Calculated properties

Crystal  Space group  System  experiment  Method  Volume [Å3/atom]
HfZrIr2Co2Cd2  P-4m2  -  -  DFT (PBEsol)  16
K2TiBr4I2  C2/m  pressure: 1.5 GPa  -  DFT (PBEsol)  30
NaBeP  P6_3/mmc  -  -  revTPSS  17
MgMn2SnO6  R3  -  -  MACE-MPA-0 (machine-learned potential)  11
VW  Cmmm  -  -  MS-B86bl  15
BaAg2As2  I4/mmm  uniaxially strained by +1.6% along [001]  unstrained BaAg2As2 (I4/mmm): volume = 23.02 Å³/atom (295 K, diffraction)  optB88-vdW  24
Ga5AlAs4Sb2  P3m1  +1.2% (0001) biaxial strain  -  DFT (PBEsol)  25
Rb5AgAs2  R-3m  -  -  PET-OMat-S+D3(BJ) (machine-learned potential)  35
MgLa3Ru  Pm-3m  -0.5% (001) biaxial strain  -  AM05  33
Mg7Cd  P-6m2  -  -  OFR2  21
L12 ScIr3  Pm-3m  at 2 GPa  -  PET-OMAD-S (machine-learned potential)  15
Nb4Au  Fmmm  uniaxially strained by +2.4% along [001]  -  PET-OMAD-S (machine-learned potential)  17
Pt5Si3  Pbam  -  -  HSE06 hybrid DFT  15
Zr4PtIn2Ga  I4/mmm  -  -  DFT (PBEsol)  20
Sb2AsTe  C2/m  -  -  DFT (PBEsol)  27
BaAg2SiO3Se  Cmm2  +1% (100) biaxial strain  -  HSE06 hybrid DFT  19